First-principles data

PBE+D3(BJ) gives BaPbO2 (R-3m, #166) a lowest optical phonon at the zone centre (negative if imaginary) of -120.7 cm⁻¹.
GFN1-xTB (tight binding) gives PdNi3Si4 (Pm, #6) (remark: doubtful: it relaxed to a cell whose proportions differ from the given one's by over 8%) a lowest optical phonon at the zone centre (negative if imaginary) of 69.65 cm⁻¹.
DFT-PBE predicts that ordered AlP0.5Sb0.5 (R3m, #160) (+1% biaxial strain in the (0001) plane) has a lowest optical phonon at the zone centre (negative if imaginary) of 75.47 cm⁻¹.
DFT (LDA) predicts that ordered Al0.5Ga0.5 (P4/mmm, #123) (at 4 GPa) has a lowest optical phonon at the zone centre (negative if imaginary) of 129.5 cm⁻¹.
PET-MAD-S 1.6+D3(BJ) (machine-learned potential) gives NaLiSe (P4/nmm, #129) a lowest optical phonon at the zone centre (negative if imaginary) of 107.6 cm⁻¹.
DFT-PBEsol gives Sn2ZnH6 (I4/mmm, #139) a lowest optical phonon at the zone centre (negative if imaginary) of -265.4 cm⁻¹.
PET-MAD-S 1.6 (machine-learned potential) predicts that NaPb (P4/mmm, #123) has a lowest optical phonon at the zone centre (negative if imaginary) of 120.4 cm⁻¹.
DFT-r2SCAN predicts that ordered Ge0.25Si0.75 (P2/m, #10) (-1.6% biaxial strain in the (100) plane) has a lowest optical phonon at the zone centre (negative if imaginary) of 87.32 cm⁻¹.
DFT-PBEsol predicts that InBNP (P3m1, #156) has a lowest optical phonon at the zone centre (negative if imaginary) of 127.7 cm⁻¹.
PET-MAD-S 1.6 (machine-learned potential) predicts that ScPb2PTe6 (Fm-3m) has a lowest optical phonon at the zone centre (negative if imaginary) of -91.36 cm⁻¹.
In experiments on unstrained Na2MoO4 (Fd-3m), the refractive index is 1.714 (powder, at 589 nm, grain immersion). DFT-PBEsol predicts that Na2MoO4 (Fd-3m) (-0.5% uniaxial strain along [001]) has a lowest optical phonon at the zone centre (negative if imaginary) of 113.2 cm⁻¹, a mean electronic relative permittivity of 2.944, a long-wavelength refractive index (mean over directions) of 1.716 and a birefringence (extraordinary less ordinary index) of -0.003.
MACE-MPA-0+D3(BJ) (machine-learned potential) predicts that BaSr2Zr3O9 (P-3m1, #164) has a lowest optical phonon at the zone centre (negative if imaginary) of -144.2 cm⁻¹.